Simulation summary

LDA run on FeCoPtNi(110) surface (P4mm), 7.3 Å film finished: work function = 5.29 eV
r2SCAN+rVV10 run on CdO(001) surface (P42/mnm), 7.2 Å film finished: ionization energy = 5.94 eV
PET-OMAD-S (machine-learned potential) run on In3AlP4 (Amm2) finished: V/N = 24.1 A^3/atom
PET-MAD-S 1.6 (machine-learned potential) run on In5P3As2 (Cm) (remark: without LO-TO splitting) finished: highest-frequency Γ mode without LO–TO splitting = 324 cm-1
LDA run on LaMn2Ge2(101) surface (I4/mmm), 11.3 Å film finished: work function = 4.73 eV
r2SCAN+D3(BJ)+SOC run on TaWMoP3 (P3m1), S_P (next to 3 Ta and 3 W), 1 in 12 (remark: doubtful: it includes the strain energy of another functional's geometry) finished: substitution energy = 0.40 eV
PBE run on InGaPSb(11-20) surface (R3m), 6.4 Å film finished: E_surf = 0.33 J/m2
LDA run on CsKHI (P4mm) finished: a = 4.538 angstrom, c-axis lattice parameter = 7.541 angstrom
r2SCAN run on V6BiSb3 (R3m) finished: V/N = 18.0 A^3/atom
LDA run on Y2Sc4InGaN8 (Fmm2) (remark: doubtful: it includes the strain energy of another functional's geometry) finished: ΔEf = -1.71 eV per atom
PBE run on Zn3Ga2O6 (R3m), N_O (site 5 of 6), 16.7% N finished: a = 3.236 angstrom, c-axis lattice parameter = 42.59 angstrom, doped-site bond distance d_avg, averaged over the 4 nearest neighbours = 2.094 angstrom, volume change per atom = 0.943 %
PBE run on Cd2SeTe (P3m1), (11-20) surface, 8.9 Å film (remark: doubtful: it includes the strain energy of another functional's geometry) finished: E_surf = 0.16 J/m2
LDA run on LiSbO2 (P4mm), freestanding sheet, 1 layer (remark: doubtful) finished: ionization energy = 4.92 eV
MEAM (force field) run on alpha-Fe finished: incompressibility = 173 GPa; vs measured: bulk modulus = 173 GPa (bcc)
PET-OMat-S (machine-learned potential) run on LiMnAs (P4/nmm), neutral V_Mn, 24-atom cell, from the pure elements finished: energy of formation = 1.06 eV
PBE run on In2AsSb (P3m1), (11-20) surface, 4.5 Å film finished: calculated minimum vertical band gap = 1.571 eV; vs measured: InAs0.50Sb0.50 (alloy, zinc blende, F-43m): band gap = 0.11 eV (film, 5 K, magneto-infrared transmission)
LDA run on KYF4(11-20) surface (R-3m), 7.9 Å film finished: E_surf = 0.60 J/m2
PBE run on Cu3Au-type Ni3In, neutral N_i, 32-atom cell finished: displacement d_max of the most displaced host atom = 0.044 angstrom
PBE run on Nb2AsP (Imm2), Si_P, 1 in 9 finished: a = 3.400 angstrom, b lattice parameter = 3.432 angstrom, c-axis lattice parameter = 11.59 angstrom, doped-site bond distance d_avg, averaged over the 6 nearest neighbours = 2.599 angstrom, volume change per atom = 0.332 %
vdW-DF-cx run on Ga3AsSbP (Cm) (remark: doubtful: it includes the strain energy of another functional's geometry) finished: enthalpy of mixing ΔH_mix from the Cmc21 end members Ga3AsSb2 and Ga3AsP2 = 22.27 meV per atom
r2SCAN run on GeSnO4 (Cmmm), N substituting for O (next to 2 Ge and 1 Sn), 1 in 16 finished: calculated widest band gap in the vicinity of the Fermi level = 1.730 eV, calculated E_LUMO − E_HOMO = 1.730 eV
PBE run on PtSTe (P3m1) finished: near-Fermi-level density of states (DOS, window half-width ≈ 0.2 eV) = 0.262 states/eV per atom, mean Fermi speed = 4.409 10⁵ m/s
r2SCAN run on RuO2 (P42/mnm), Cl substituting for O, 1 in 16 finished: substitution energy = 2.49 eV
HSE06@PBE run on β-LiAlH4 finished: calculated widest band gap in the vicinity of the Fermi level = 4.902 eV, calculated E_LUMO − E_HOMO = 4.902 eV